Calculated properties

formula, symmetry, case, functional, result, experiment
Y₂In, P6₃/mmc, -, PBEsol, unit-cell parameter a 5.327 Å; lattice constant c 6.647 Å; ρ 5.950 g/cm^3; avg. NN distance rNN 3.158 Å; shortest interatomic distance 3.075 Å, "a = 5.36, c = 6.765 Å (powder)"
Ba2YCu3O8, P4/mmm, "Cs substituting for Ba, 1 in 4", PBE, unit-cell parameter a 3.921 Å; lattice constant c 11.70 Å; mean dopant–neighbour distance over the 8 closest atoms 2.859 Å; relative variation of the volume per atom 1.108 %, -
alpha-CdSO₄, -, "nitrogen replacing oxygen (N_{O}) (site 3 of 3), 1 in 16", PBEsol, unit-cell parameter a 6.678 Å; b lattice parameter 4.683 Å; lattice constant c 4.722 Å; avg. dopant–NN distance 1.595 Å; relative variation of the volume per atom 0.290 %, -
hexagonal Ag₂O, -, -, r2SCAN, unit-cell parameter a 3.174 Å; lattice constant c 4.891 Å, "a = 3.072, c = 4.941 Å (anti-CdI2 type, high-temperature/high-pressure form)"
MoW3Te8, Pm, "As substituting for Te (site 1 of 8), 12.5% As", PBE+D3(BJ), unit-cell parameter a 6.288 Å; b lattice parameter 3.456 Å; lattice constant c 13.10 Å; mean dopant–neighbour distance over the 3 closest atoms 2.656 Å; relative variation of the volume per atom -3.543 %, -
LaGa2, -, "(10-11) film, about 9 Å thick", PBE, unit-cell parameter a 4.347 Å; b lattice parameter 11.66 Å; avg. NN distance rNN 2.751 Å; thickness between the outermost atoms 6.427 Å, -
lithium niobite (LiNbO₂), -, "titanium replacing niobium (Ti_{Nb}), under +1% of biaxial strain in the (0001) plane, 1 in 8", PBE, unit-cell parameter a 2.948 Å; lattice constant c 10.42 Å; mean dopant–neighbour distance over the 6 closest atoms 2.118 Å; relative variation of the volume per atom -0.624 %, -
NiSi, -, "film with its surfaces parallel to the (001) planes, about 8 Å thick", PBEsol, unit-cell parameter a 3.355 Å; b lattice parameter 5.113 Å; avg. NN distance rNN 2.251 Å; thickness between the outermost atoms 6.749 Å, -
wurtzite GaN, P63mc, "O substituting for N, 1 in 18", PBE, unit-cell parameter a 3.231 Å; lattice constant c 5.274 Å; mean dopant–neighbour distance over the 4 closest atoms 2.054 Å; relative variation of the volume per atom 1.584 %, -
HfZrTi₂Se₈, P2/m, -, PBE+D3(BJ), unit-cell parameter a 6.252 Å; b lattice parameter 3.609 Å; lattice constant c 11.88 Å, -
SnMoSe₄, P6̄m2, "indium replacing tin (In_{Sn}), 1 in 4", rev-vdW-DF2, unit-cell parameter a 3.530 Å; lattice constant c 12.70 Å; mean dopant–neighbour distance over the 6 closest atoms 2.718 Å; relative variation of the volume per atom -0.355 %, -
TiAgZn3P4, P-43m, "C substituting for P, 1 in 16", r2SCAN, unit-cell parameter a 5.578 Å; mean dopant–neighbour distance over the 5 closest atoms 2.097 Å; relative variation of the volume per atom -2.496 %, -
Cs₂Te₃, Cc, -, PBE, unit-cell parameter a 8.638 Å; b lattice parameter 12.56 Å; lattice constant c 8.739 Å, -
Ge₃Si₃N₈, Imm2, -, PBEsol, unit-cell parameter a 5.652 Å; b lattice parameter 5.675 Å; lattice constant c 8.012 Å, -
Cd₅ZnS₃Se₃, P3m1, -, r2SCAN, unit-cell parameter a 4.185 Å; lattice constant c 20.60 Å, -
In3AlP4, Amm2, -, PBEsol, unit-cell parameter a 4.083 Å; b lattice parameter 8.166 Å; lattice constant c 11.54 Å; ρ 4.274 g/cm^3; avg. NN distance rNN 2.455 Å; average distance between In and its 4 nearest neighbours 2.531 Å, -